At the r2SCAN+rVV10 level, a (011) slab of Hf3AlN (Cmcm) shows a surface formation energy of 2.38 J/m^2. At the DFT (r2SCAN) level, the (100) surface of AcCoC2 (Amm2) (no spin) shows a surface formation energy of 1.42 J/m^2. At the DFT (r2SCAN) level, TiS (P-6m2) shows an E_f of -1.65 eV/atom. Experimentally, TiS (P63/mmc) has a formation enthalpy of -269.8 kJ/mol, or -1.398 eV/atom (thermochemical tables of Kubaschewski et al.). According to DFT (r2SCAN), the (01-12) surface of delafossite CuGaO2 (R-3m) has an IP of 4.92 eV. According to r2SCAN+rVV10, the V_B^0 defect in orthorhombic NaBF4 has a vacancy-induced change in total magnetic moment of 1 μ_B. According to DFT (r2SCAN), the (110) surface of HfAu2Zn (Fm-3m) has a work function φ of 4.36 eV. According to hybrid DFT (HSE06), Bi2GeO5 (Cmc21) has a calculated smallest direct band-gap energy Eg,dir of 3.91 eV and a calculated electronic band gap Eg with SOC included of 3.46 eV. When Bi2GeO5 (orthorhombic, Cmc21) is measured, the optical gap is 3.35 eV (powder, nanostructure, from absorption edge near 370 nm, nanosheet microflowers, UV-vis diffuse reflectance). At the DFT (r2SCAN) level, LiCo2Ga (I4/mmm) shows a density of 6.91 g/cm^3, an energy relative to the most stable decomposition products of 146 meV/atom, a crystal binding energy relative to isolated atoms of 3.51 eV/atom and a Fermi-level density of states of 0.29 per eV per atom. According to the study of adsorption in HSE06 (starting from r2SCAN's structures), a (10-10) slab of K2PdC2 (P-3m1) has a HSE06 adsorption energy of H of 0.68 eV. At the the study of a defect (r2SCAN+rVV10, against HSE06's band edges) level, interstitial C in Sb2SiTe4 (R-3m) shows a formation energy of the defect with the Fermi level at mid-gap, under growth conditions that favour it of 3.24 eV and an interstitial formation energy at mid-gap (elemental reference) of 2.62 eV. At the r2SCAN+rVV10 level, a (01-12) slab of Sc3Cu2Ga (P-3m1) shows a surface formation energy of 1.68 J/m^2. According to DFT (r2SCAN), Nb12AlSn3 (Pmmm) has an E_f of -0.22 eV/atom.